First-principles data

Crystal	Space group	System	Method	Result	observed
argutite (GeO2)	-	under uniaxial strain of -2% in the [110] direction	PET-OMat-S (machine-learned potential)	volume 9.6 Å³ per atom	unstrained GeO2 (P42/mnm): volume 9.22 Å³/atom (diffraction)
InAlSb2	P4/mmm	-	HSE	density of states within about 0.2 eV of the Fermi level 0.493 states/eV per atom	-
HfW2VC4	P4/mmm	-	PET-MAD-S 1.6 (machine-learned potential)	lowest optical phonon at the zone centre (negative if imaginary) -150.6 cm⁻¹	-
Ca2HfZrP4	P2/m	-	vdW-DF2	energy of formation -1.38 eV per atom	-